{"formula": "triclinic AgI3O9Pd", "sg": "P-1, #2", "xc": "PBE0", "volume [Å³/atom]": 16.7, "expt.": "volume = 15.61 Å³/atom (173 K, diffraction)"}
{"formula": "cubic cerium boride CeB6", "sg": "Pm-3m, #221", "xc": "rVV10", "spin moment of Ce [μB]": 0.00, "expt.": "ordered moment = 0.7 μB (CaB6 type, for Ce, 1.3 K)"}
{"formula": "CsCl-type AlFe", "xc": "DFT (PBEsol)", "lattice constant a [Å]": 2.845, "expt.": "a = 2.9 Å (B2, κ2 phase in aluminium bronze)"}
{"formula": "α-O8P2Sr3", "sg": "R-3m, #166", "xc": "PBE+D3", "volume [Å³/atom]": 12.8, "expt.": "volume = 12.69 Å³/atom (diffraction)"}
{"formula": "wurtz-kesterite Li2Se4SnZn", "case": "on the r2SCAN structure", "xc": "G0W0 from HSE06", "calculated band gap [eV]": 3.30, "expt.": "band gap = 1.87 eV (monoclinic)"}
{"formula": "Mn2O4Si olivine", "xc": "RPBE", "elastic constant C33 [GPa]": 51.5, "elastic constant C44 [GPa]": 21.0, "elastic constant C66 [GPa]": 31.8}
{"formula": "rock-salt BrNa", "case": "on the r2SCAN+D4 structure", "xc": "r2SCAN meta-GGA", "electronic permittivity": 2.73, "expt.": "electronic permittivity = 2.6"}
{"formula": "beta-GaLiO2", "xc": "MS2", "bulk modulus [GPa]": 97}
{"formula": "orthorhombic perovskite F3MgNa", "xc": "PET-OMAD, Reuss's bound at 300 K, on a structure that the potential relaxed and DFT didn't", "bulk modulus [GPa]": 64, "expt.": "bulk modulus = 81 GPa (orthorhombic perovskite, powder, XRD equation of state)"}
{"formula": "cubic BaO3Sn", "sg": "Pm-3m, #221", "xc": "r2SCAN meta-GGA", "elastic constant C33 [GPa]": 292, "elastic constant C44 [GPa]": 104, "elastic constant C66 [GPa]": 104}
{"formula": "cubic Laves phase Fe2Lu", "xc": "vdW-DF2", "lattice constant a [Å]": 7.291, "expt.": "a = 7.222 Å (C15 Cu2Mg type)"}
{"formula": "monoclinic BiO12P3Pb3", "sg": "Cc, #9", "xc": "rVV10", "volume [Å³/atom]": 15.2}
{"formula": "zircon-type GdO4V", "xc": "LAK", "remark": "in its own antiferromagnetic order", "net moment [μB/atom]": 0.00}
{"formula": "orthorhombic cesium gadolinium cadmium selenide CsGdCdSe3", "sg": "Cmcm, #63", "xc": "BLYP", "energy of formation [eV/atom]": -1.43}
{"formula": "tetradymite-type Sb2SeTe2", "sg": "R-3m, #166", "xc": "r2SCANh", "calculated band gap [eV]": 0.68, "expt.": "band gap = 0.34 eV (296 K, optical transmission)"}
{"formula": "merenskyite (PdTe2)", "xc": "r2SCAN+D3", "energy of formation [eV/atom]": -0.35, "expt.": "formation enthalpy = -75.75 kJ/mol (298.15 K, solution calorimetry)"}
{"formula": "cubic ruthenium titanium silicide Ru2TiSi", "sg": "Fm-3m, #225", "xc": "MS2", "volume [Å³/atom]": 13.2}
{"formula": "tetragonal zinc tin antimonide ZnSnSb2", "sg": "I-42d, #122", "xc": "revPBE+D3", "volume [Å³/atom]": 30.8}
{"formula": "tetragonal Bi2O2Se", "sg": "I4/mmm, #139", "xc": "r2SCAN+rVV10, corrected for spin-orbit coupling", "energy of formation [eV/atom]": -0.94, "expt.": "formation enthalpy = -437.7 kJ/mol, or -0.9072 eV/atom (298 K, temperature dependence of measured decomposition pressure)"}
{"formula": "hexagonal perovskite Ba3MgO9Sb2", "xc": "B3LYP", "remark": "of the electrons alone, at long wavelengths", "refractive index": 1.88, "birefringence": 0.0333}
{"formula": "CrB-type ScSi", "xc": "vdW-DF3-opt2", "lattice constant a [Å]": 3.967, "lattice constant b [Å]": 9.852, "lattice constant c [Å]": 3.652, "expt.": "a = 3.988, b = 9.882, c = 3.659 Å (powder, experimental cell quoted from ICSD 42946, on the paper's own axes)"}
{"formula": "tetragonal Ca2MgO7Si2", "sg": "P-421m, #113", "xc": "rVV10", "elastic constant C33 [GPa]": 158, "elastic constant C44 [GPa]": 26.9, "elastic constant C66 [GPa]": 59.3, "expt.": "C33 = 151 GPa (295 K, piezoelectric resonance), C44 = 30 GPa (295 K, piezoelectric resonance), C66 = 54 GPa (295 K, piezoelectric resonance)"}
{"formula": "face-centered cubic Pb", "xc": "HSEsol", "bulk modulus [GPa]": 51, "expt.": "bulk modulus = 43 GPa (298 K, isothermal)"}
{"formula": "rhombohedral cobalt tin sulfide Co3Sn2S2", "sg": "R-3m, #166", "xc": "rVV10", "net moment [μB/atom]": 0.14, "expt.": "net moment = 0.129 μB/atom (roughly, at 2 K, by SQUID magnetometry, on a single crystal)"}
{"formula": "Mg10Si3O14(OH)4", "sg": "Pnn2", "xc": "DFT-LDA", "volume [Å³/atom]": 8.6, "expt.": "volume = 8.94 Å³/atom (diffraction)"}
{"formula": "body-centered tetragonal NbO2", "sg": "I41/a, #88", "xc": "optB88-vdW", "volume [Å³/atom]": 11.9, "expt.": "volume = 11.59 Å³/atom (diffraction)"}
{"formula": "tetragonal barium manganese antimonide BaMn2Sb2", "sg": "I4/mmm, #139", "xc": "RPBE", "volume [Å³/atom]": 28.5}
{"formula": "hübnerite (MnO4W)", "xc": "vdW-DF3-opt2", "energy of formation [eV/atom]": -2.14, "expt.": "formation enthalpy = -1305.8 kJ/mol (monoclinic, 298 K)"}
{"formula": "B1 BaSe", "xc": "r2SCANh", "TO phonon at Γ [cm⁻¹]": 108, "expt.": "zone-centre TO phonon = 100 cm⁻¹"}
{"formula": "triclinic Ag2KS3Sb", "sg": "P-1, #2", "xc": "DFT (PBE)", "energy of formation [eV/atom]": -0.45}
{"formula": "hexagonal europium indium arsenide EuIn2As2", "sg": "P63/mmc, #194", "xc": "RPBE", "energy of formation [eV/atom]": -0.59}
{"formula": "OsAl2", "sg": "I4/mmm", "xc": "HSE06 hybrid DFT", "calculated least direct gap [eV]": 2.08}